Simulation summary

According to MACE-MPA-0 (a learned potential that was trained on PBE), at its own relaxed structure and not DFT's, Ga3Sc5 in P63/mcm, No. 193 has an energy of formation of -0.54 eV/atom. In the lab, it shows a formation enthalpy of -0.616 eV per atom (give or take 0.021, by high-temperature direct synthesis calorimetry).
According to r²SCAN+D3, cubic TiEuO3 has a lattice constant a of 3.887 Å. Experiment gives TiEuO3 (Pm-3m) a = 3.897 Å (perovskite type).
According to HSE, ZnSeO3 in Pbca, No. 61 has a volume of 13.9 Å³/atom. When it is measured, the volume is 13.40 Å³/atom (diffraction).
According to RPBE, zircon-type CrYO4 has a net moment of 0.17 μB/atom.
According to B3LYP, FeGdO3 in Pnma, No. 62 has an electronic permittivity of 5.42.
At the LAK level, Nb2Rb3AsSe11 in Cc, No. 9 shows an energy of formation of -0.85 eV/atom.
According to OFR2, NaCl-type NaI (remark: without LO-TO splitting) has a top optical phonon of 120 cm-1. Measurements on NaI (Fm-3m) find a highest zone-centre phonon of 115 cm⁻¹ (film, far-infrared transmission).
According to HSEsol, β-NaFeO2-type InLiS2 has an energy of formation of -1.07 eV/atom.
At the rev-vdW-DF2 level, Au in Fm-3m, No. 225 shows an isotropic shear modulus of 20.2 GPa, an isotropic Young's modulus of 58.2 GPa, an isotropic Poisson's ratio of 0.437, an elastic constant C11 of 168 GPa, an elastic constant C12 of 146 GPa and an elastic constant C13 of 146 GPa. Measurements on it find a shear modulus of 28.5 GPa (polycrystal, hard drawn), a Young's modulus of 77 GPa (298 K, commercially pure), a Poisson's ratio of 0.44 (fcc), a C11 of 189 GPa (fcc) and a C12 of 164.5 GPa (single crystal).
At the AM05 level, Al14Ca12O33 in I-4, No. 82 shows a volume of 14.6 Å³/atom.
At the HSEsol level, Co2SiO4 in Pnma, No. 62 shows a calculated band gap of 3.76 eV.
According to DFT-LDA, rock-salt RbCl in Fm-3m has a calculated least direct gap of 4.85 eV. When RbCl (Fm-3m) is measured, the band gap is 8.2 eV (NaCl type).
According to r²SCANh, MgNb2O6 in Pbcn has an electronic permittivity of 4.35.
According to vdW-DF2, C15 TaCo2 in Fd-3m has a net moment of 0.18 μB/atom.
At the r²SCANh level, Magnéli phase V4O7 shows a net moment of 0.55 μB/atom.
According to HSE, Co3CeB2 in P6/mmm, No. 191 has a lattice constant a of 5.234 Å and a lattice constant c of 2.948 Å. In the lab, it shows a = 5.058 Å (298 K).
According to B3LYP, ScF3 in Pm-3m has an elastic constant C33 of 245 GPa, an elastic constant C44 of 19.7 GPa and an elastic constant C66 of 19.7 GPa.
According to r²SCAN+rVV10, AlCaLiF6 in P-31c, No. 163 has a calculated least direct gap of 8.84 eV. In the lab, it shows a band gap of 12.65 eV (single crystal, synchrotron VUV reflection and luminescence excitation spectra).
According to G0W0 from PBE, BiSeI in Pnma, No. 62 (lattice parameters and atomic positions from r2SCAN+rVV10) has a calculated least direct gap of 2.18 eV. When BiSeI (Pnma) is measured, the smallest direct gap is 1.39 eV (film, room-temperature photoluminescence peak).
At the HSE level, stibnite Sb2S3 in Pnma, No. 62 shows a lattice constant a of 12.036 Å, a lattice constant b of 3.824 Å and a lattice constant c of 11.361 Å. In the lab, it shows a = 11.292, b = 3.828, c = 11.205 Å (128 K, diffraction, on the paper's own axes).
At the PBE0 level, Ba3Sr2Ti5O15 in C2/m (on the r2SCAN structure) shows a calculated least direct gap of 4.13 eV. In experiments on Ba0.6Sr0.4TiO3 (alloy, Pm-3m), the smallest direct gap is 3.55 eV (film, optical transmission).
At the CAM-B3LYP level, BiBa6B3S12 in P21/c, No. 14 (lattice parameters and atomic positions from r2SCAN+rVV10) shows a calculated least direct gap of 6.28 eV.
According to G0W0 from HSE06, Sn2Ga2S5 in Pna21, No. 33 (with r2SCAN cell and atomic positions) has a calculated least direct gap of 2.85 eV.
At the PBE+D3 level, C15 Co2Hf in Fd-3m, No. 227 shows a volume of 13.2 Å³/atom. As measured, it has a volume of 13.68 Å³/atom (diffraction).